Calculated properties

Crystal  Symmetry  System  Theory  Remark  Result  experiment
Ge2Y2O5  P-3m1, no. 164  -  rev-vdW-DF2  -  density 5.042 g/cm³; mean distance to the nearest neighbour 2.295 Å; lattice constant a 3.471 Å; lattice constant c 12.72 Å; mean distance from the Y site to its 3 nearest neighbours 2.145 Å  -
GeBi2S2Te2  -  isolated sheet, +0.8% in-plane uniaxial strain perpendicular to the shortest lattice vector  DFT-PBEsol  -  calculated smallest direct gap 1.069 eV  -
NiAs-type CuSn  P63/mmc, no. 194  uniaxial strain ε = -3% along [0001]  r2SCAN+SOC  -  density of states within about 0.2 eV of the Fermi level 0.307 states/eV per atom; mean Fermi velocity 11.93 10⁵ m/s; uniaxial stress, positive in tension -4.851 GPa  -
SnF2Br2  Cmmm  -  r2SCAN+D3(BJ)  -  lattice constant a 4.178 Å; lattice constant b 15.82 Å; lattice constant c 4.175 Å; density 3.810 g/cm³; mean distance to the nearest neighbour 2.229 Å; shortest distance from Sn to its first shell of neighbours 2.087 Å  -
MgZnO2  P3m1  -  GW (G₀W₀@PBE)  -  calculated band gap 3.52 eV  Mg0.5Zn0.5O (alloy): band gap 4.5 eV (film, metastable solid solution)
trigonal Te  P3121, no. 152  -  r2SCAN+D3(BJ)  without LO-TO splitting  highest zone-center phonon frequency 138 cm⁻¹  highest zone-centre phonon 142 cm⁻¹ (Raman)
La2O3  P-3m1, no. 164  (10-10) biaxial strain, ε∥ = +2.4%, ε⊥ = 0  HSE06@PBE  -  calculated smallest direct gap 5.840 eV  La2O3 (C-form, Ia-3): optical gap 5.6 eV (film, onset of strong absorption, UV absorption edge)
FeB-type TiSi  Pnma, no. 62  uniaxial strain ε = +1% along [010]  DFT (LDA)  -  density of states within about 0.2 eV of the Fermi level 0.284 states/eV per atom; energy relative to the unstrained cell 0.808 meV/atom; uniaxial stress, positive in tension 2.292 GPa  -
CdPTe3  C2/m  +1.2% biaxial strain in the (001) plane  PBE+D3(BJ)  doubtful  hole mass (harmonic mean over directions) 0.421 m_e  -
NbInBa2O6  P4/mmm, no. 123  -  DFT-PBE  doubtful: the gap is so narrow that the bands may be inverted  mean electron effective mass 0.46 electron masses  -
NiPdPtFe  Pmmm, no. 47  -1.5% isotropic strain within the (010) plane  DFT (LDA)  -  density of states within about 0.2 eV of the Fermi level 0.981 states/eV per atom; mean Fermi velocity 2.995 10⁵ m/s; spin polarisation near the Fermi level -54.93 %; largest spin moment on one atom 3.099 μB; energy relative to the unstrained cell 5.499 meV/atom; mean in-plane stress, positive in tension -4.669 GPa  -
δ′-NbN  -  +2% isotropic strain within the (0001) plane  DFT-r2SCAN  -  density of states within about 0.2 eV of the Fermi level 0.200 states/eV per atom; mean Fermi velocity 4.677 10⁵ m/s; energy relative to the unstrained cell 18.82 meV/atom; mean in-plane stress, positive in tension 13.93 GPa  -